Computed values

We ran PET-OMat-S+D3(BJ) (machine-learned potential) on In2S3 [R-3c] (+2% biaxial strain in the (10-10) plane) and found that its volume is 22.7 Å³/atom. As measured, unstrained In2S3 (R-3c) has a volume of 21.83 Å³/atom (diffraction).
We ran PW91 on stannite Cu2HgSiTe4 [I-42m] and found that its volume is 28.7 Å³/atom.
We ran r²SCAN on Al3CuNb2Ru4 [Amm2, no. 38] (+0.8% biaxial strain in the (010) plane) and found that its volume is 14.4 Å³/atom.
We ran SevenNet-0 (machine-learned potential) on B2 CoFe and found that its volume is 11.5 Å³/atom. Experiment gives CoFe (Pm-3m) a volume of 11.66 Å³/atom (diffraction).
When AgPb3 [I4/mmm, no. 139] (+0.75% biaxial strain in the (100) plane) is calculated with EAM (force field), the volume is 26.8 Å³/atom.
We ran DFT-LDA on WGe2SiO8 [Cmm2] and found that its volume is 9.4 Å³/atom.
We ran PET-OMAD-S (machine-learned potential) on ordered Sn0.375Si0.625 [P3m1, no. 156] and found that its volume is 25.0 Å³/atom.
We ran MACE-MPA-0 (machine-learned potential) on CO2 [P6222, no. 180] and found that its volume is 8.6 Å³/atom. Experiment gives CO2 (Pa-3) a volume of 14.82 Å³/atom (150 K, diffraction).
We ran PBE+U on Mn6SnO8 [Immm] and found that its volume is 15.4 Å³/atom.
We ran GGA-PBE on Co2Fe3MnPd2 [P4mm, no. 99] and found that its volume is 12.9 Å³/atom.
When SiWO5 [I4mm] (at 6 GPa) is calculated with PET-OMAD-S (machine-learned potential), the volume is 14.2 Å³/atom.
When A15 GaV3 (-1% biaxial strain in the (001) plane) is calculated with GGA-PBE, the volume is 13.6 Å³/atom.
When Mn3PtN [R-3m] (at 4 GPa) is calculated with GGA-PBEsol, the volume is 10.6 Å³/atom. Experiment gives Mn3PtN (Pm-3m) at ambient pressure a volume of 12.53 Å³/atom (diffraction).
We ran PBEsol+D3(BJ) on ordered Cs0.5Na1.5S [C2/m, no. 12] and found that its volume is 26.6 Å³/atom.
We ran PET-OMat-S+D3(BJ) (machine-learned potential) on Al2Se3 [P-3m1, no. 164] and found that its volume is 21.2 Å³/atom. Measurements on Al2Se3 (Cc) find a volume of 24.63 Å³/atom (diffraction).
We ran GGA-PBE on Se5V2 [I4/mmm, no. 139] (at 1.5 GPa) and found that its volume is 33.7 Å³/atom.
When Ba10N5ClBr4 [R-3m] is calculated with GGA-PBEsol, the volume is 28.1 Å³/atom.
When Al4NiPt3 [R3, no. 146] (-1.5% uniaxial strain along [11-20]) is calculated with GGA-PBE, the volume is 14.2 Å³/atom.
We ran vdW-DF2 on Cl2F2HgK2 [I4/mmm, no. 139] and found that its volume is 29.5 Å³/atom.
We ran Stillinger-Weber (force field) on Cd5S7SeZn3 [R3m, no. 160] and found that its volume is 23.2 Å³/atom.
We ran GGA-PBE on CoAgCu3 [Imm2] (-1% uniaxial strain along [010]) and found that its volume is 13.0 Å³/atom.
When AsIn3N2 [Imm2, no. 44] is calculated with GGA-PBEsol, the volume is 18.9 Å³/atom.
When Mo6PbS8 [R-3] is calculated with PET-OMat-S (machine-learned potential), the volume is 19.3 Å³/atom. In experiments on it, the volume is 18.63 Å³/atom (diffraction).
When CdO2Sn [Cm, no. 8] is calculated with rev-vdW-DF2, the volume is 15.6 Å³/atom.
We ran WC on Al2GaInSe6 [R3, no. 146] (+1% uniaxial strain along [11-20]) and found that its volume is 22.4 Å³/atom.
We ran BLYP+D3(BJ) on moschelite (HgI) [I4/mmm, no. 139] (-0.75% uniaxial strain along [100]) and found that its volume is 31.1 Å³/atom. In experiments on unstrained HgI (I4/mmm), the volume is 35.39 Å³/atom (diffraction).
We ran SevenNet-0 (machine-learned potential) on HfN7Ti6 [C2/m, no. 12] (-1.6% uniaxial strain along [001]) and found that its volume is 9.9 Å³/atom.
We ran PET-MAD-S 1.6+D3(BJ) (machine-learned potential) on ordered MoSe1.5Te0.5 [P3m1, no. 156] (+1.5% uniaxial strain along [0001]) and found that its volume is 22.1 Å³/atom.
We ran GGA-PBE on ordered HgS0.5Te0.5 [R3m, no. 160] and found that its volume is 32.1 Å³/atom.
When HfZrTi2O8 [Pm] (+1.5% uniaxial strain along [010]) is calculated with MACE-MPA-0 (machine-learned potential), the volume is 11.3 Å³/atom.
We ran GGA-PBE on SbSn [Pmna, no. 53] (-3% biaxial strain in the (001) plane) and found that its volume is 28.8 Å³/atom. In the lab, unstrained SbSn (Fm-3m) shows a volume of 28.79 Å³/atom (diffraction).
We ran GGA-PBEsol on spinel CoFe2O4 [Fd-3m, no. 227] (remark: doubtful) and found that its volume is 9.7 Å³/atom.